r2SCAN run on LuYAu2Bi4 [P4mm] finished: density of states within about 0.2 eV of the Fermi level = 0.370 states/eV per atom
r2SCAN run on HfTiGe2Si2 [C2], +1.6% uniaxial strain along [001], other dimensions held finished: density of states within about 0.2 eV of the Fermi level = 0.330 states/eV per atom, energy relative to the unstrained cell = 3.990 meV/atom, uniaxial stress, positive in tension = 5.088 GPa
PBEsol run on PtPdSi [F-43m] finished: density of states within about 0.2 eV of the Fermi level = 0.458 states/eV per atom, mean Fermi velocity = 6.402 10⁵ m/s
PBEsol run on V2CSi [R-3m, rhombohedral], +2.25% (0001) biaxial strain (remark: doubtful: the average over energy may be far from the value at the Fermi level itself, and can even change the other way) finished: density of states within about 0.2 eV of the Fermi level = 1.017 states/eV per atom
PBE run on NiRu3Al3 [Cm, monoclinic], using the NiCu3Al3 cell parameters finished: density of states within about 0.2 eV of the Fermi level = 0.684 states/eV per atom
PBEsol run on La2CoTiO6 [Fm-3m, cubic] (remark: not the ground state) finished: density of states within about 0.2 eV of the Fermi level = 0.505 states/eV per atom, spin polarisation near the Fermi level = -74.83 %, largest spin moment on one atom = 2.461 μB [expt.: La2CoTiO6 (P21/c): ordered moment = 2.88 μB (for Co, 1.5 K, neutron powder diffraction)]
RPBE run on La2FeAlO6 [P4/mmm, tetragonal], pressure: 4.5 GPa finished: density of states within about 0.2 eV of the Fermi level = 0.272 states/eV per atom, spin polarisation near the Fermi level = -55.89 %
r2SCAN run on Ni2AuAg [Pmm2, orthorhombic] finished: density of states within about 0.2 eV of the Fermi level = 1.043 states/eV per atom, mean Fermi velocity = 2.739 10⁵ m/s, spin polarisation near the Fermi level = -70.64 %, largest spin moment on one atom = 0.569 μB
LAK run on RuNiAl2 [P4/mmm, tetragonal], +0.8% (001) biaxial strain finished: density of states within about 0.2 eV of the Fermi level = 0.319 states/eV per atom, mean Fermi velocity = 5.709 10⁵ m/s, energy relative to the unstrained cell = 1.824 meV/atom, mean in-plane stress, positive in tension = 2.743 GPa
PBE+SOC run on MoSiC2 [R3m, rhombohedral] finished: density of states within about 0.2 eV of the Fermi level = 0.399 states/eV per atom, mean Fermi velocity = 3.042 10⁵ m/s
r2SCAN run on SnBi [P63/mmc, hexagonal] finished: density of states within about 0.2 eV of the Fermi level = 0.455 states/eV per atom
revPBE run on Mn2Fe5Ni [Amm2] finished: density of states within about 0.2 eV of the Fermi level = 1.459 states/eV per atom, spin polarisation near the Fermi level = 2.83 %, largest spin moment on one atom = 2.246 μB
PBE run on PtNiAl2 [Pmn21], +0.5% biaxial strain in the (100) plane finished: density of states within about 0.2 eV of the Fermi level = 0.360 states/eV per atom, energy relative to the unstrained cell = 0.363 meV/atom, mean in-plane stress, positive in tension = 0.892 GPa
PW91 run on WC-type MoC, shear strain of +1.5% between the [1-100] and [11-20] directions finished: density of states within about 0.2 eV of the Fermi level = 0.213 states/eV per atom, mean Fermi velocity = 5.565 10⁵ m/s
PBEsol run on Au2In [P63/mmc, hexagonal] finished: density of states within about 0.2 eV of the Fermi level = 0.244 states/eV per atom
rVV10 run on Sn2AsBr [Amm2, orthorhombic], pressure: 1.5 GPa (remark: doubtful) finished: density of states within about 0.2 eV of the Fermi level = 0.142 states/eV per atom
PBEsol run on CoNi2Si6 [Immm] finished: density of states within about 0.2 eV of the Fermi level = 0.148 states/eV per atom
PBE run on delta-TiH2 finished: density of states within about 0.2 eV of the Fermi level = 0.584 states/eV per atom, mean Fermi velocity = 1.896 10⁵ m/s
LAK run on Pt5InAs [P4/mmm, tetragonal] finished: density of states within about 0.2 eV of the Fermi level = 0.167 states/eV per atom
LDA run on VN [P63mc, hexagonal] finished: density of states within about 0.2 eV of the Fermi level = 0.507 states/eV per atom, mean Fermi velocity = 2.185 10⁵ m/s
PBE+D3(BJ) run on InCuF2Cl2 [P4mm, tetragonal] finished: density of states within about 0.2 eV of the Fermi level = 0.223 states/eV per atom
WC run on α-Ti [P63/mmc] finished: density of states within about 0.2 eV of the Fermi level = 1.069 states/eV per atom, mean Fermi velocity = 2.744 10⁵ m/s, Drude plasma energy (mean over directions) = 3.919 eV, Drude plasma energy (in the basal plane) = 3.891 eV, Drude plasma energy (along c) = 3.974 eV, resistivity times mean free path, ρλ (mean over directions) = 11.44 10⁻¹⁶ Ω m² [expt.: plasma energy = 2.52 eV (Drude fit by eye to infrared optical constants)]
PBE run on NbW2Mo [P4mm, tetragonal] finished: density of states within about 0.2 eV of the Fermi level = 0.447 states/eV per atom, mean Fermi velocity = 7.359 10⁵ m/s
r2SCAN+rVV10 run on GeBi2I2 [R-3m, rhombohedral], +2.4% (0001) biaxial strain (remark: doubtful) finished: density of states within about 0.2 eV of the Fermi level = 0.036 states/eV per atom
TPSS run on CuBiTe2 [R-3m, rhombohedral] finished: density of states within about 0.2 eV of the Fermi level = 0.307 states/eV per atom, mean Fermi velocity = 5.957 10⁵ m/s
LDA run on PtSSe [P-6m2, hexagonal], using the MoSSe cell parameters finished: density of states within about 0.2 eV of the Fermi level = 0.731 states/eV per atom
WC run on MoFe2Al [Fm-3m, cubic] (remark: not the ground state) finished: density of states within about 0.2 eV of the Fermi level = 0.945 states/eV per atom, mean Fermi velocity = 1.833 10⁵ m/s, spin polarisation near the Fermi level = 80.65 %, largest spin moment on one atom = 0.427 μB
r2SCAN run on TiPt3Al6 [Amm2, orthorhombic], pressure: 5 GPa finished: density of states within about 0.2 eV of the Fermi level = 0.328 states/eV per atom, spin polarisation near the Fermi level = -4.83 %, largest spin moment on one atom = 1.135 μB
PBEsol run on ReMoS2Te2 [P3m1, trigonal], +1.6% (0001) biaxial strain finished: density of states within about 0.2 eV of the Fermi level = 0.477 states/eV per atom
LDA run on AgAl [R-3m, rhombohedral] finished: density of states within about 0.2 eV of the Fermi level = 0.311 states/eV per atom, mean Fermi velocity = 10.25 10⁵ m/s
revTPSS run on NbRu2 [P6422, hexagonal], pressure: 4.5 GPa finished: density of states within about 0.2 eV of the Fermi level = 1.213 states/eV per atom
rVV10 run on 1T-VS2, using the CrS2 cell parameters (remark: doubtful) finished: density of states within about 0.2 eV of the Fermi level = 0.485 states/eV per atom, spin polarisation near the Fermi level = 62.98 %